Calculated properties

ZrIn2 (I41/amd) by r2SCAN -> energy of formation -0.40 eV/atom; vs observed: formation enthalpy -0.3959 eV/atom (298 K, drop solution calorimetry in liquid aluminium)